First-principles data

ordered Ga₀.₈Al₀.₂P₀.₂As₀.₈ (No. 160), -2.25% biaxial strain in the (0001) plane by HSE => lattice parameter along the a axis 3.899 Å, c 49.34 Å, density 4.882 g/cc, average nearest-neighbor distance 2.402 Å, shortest Ga nearest-neighbour distance 2.381 Å, longest center-to-vertex distance in the Ga coordination polyhedron 2.456 Å
ScZrZn₂ (No. 123) by GGA-PBEsol => density of electronic states g(E) within roughly 0.2 eV on either side of the Fermi level 0.918 states/eV per atom, average Fermi velocity 2.276 10⁵ m/s, Hill shear modulus 42.49 GPa, Hill-averaged Young's modulus 111.5 GPa, C11 124.8 GPa, C12 84.55 GPa
CuAgGa2Br8 (C2) by PBEsol+D3(BJ) => atomic volume 28 Å³/atom
YAuCu (No. 107) by GGA-PBEsol => atomic volume 19 Å³/atom
Ta2Se3 (P21/m), -3% biaxial strain in the (010) plane by HSE (remark: without LO-TO splitting) => highest optical phonon frequency at Γ 295 cm^-1
MgCu₅ (No. 191) by HISS+SOC => atomic volume 14 Å³/atom
CaF2 (Fm-3m) by GGA-PBEsol => atomic volume 13 Å³/atom; vs experimental value: volume 13.59 Å³/atom (diffraction)
Hf₂Ge (No. 140) by PET-OMat-S (machine-learned potential) => lowest zone-center optical phonon frequency (negative if imaginary) 91.40 cm^-1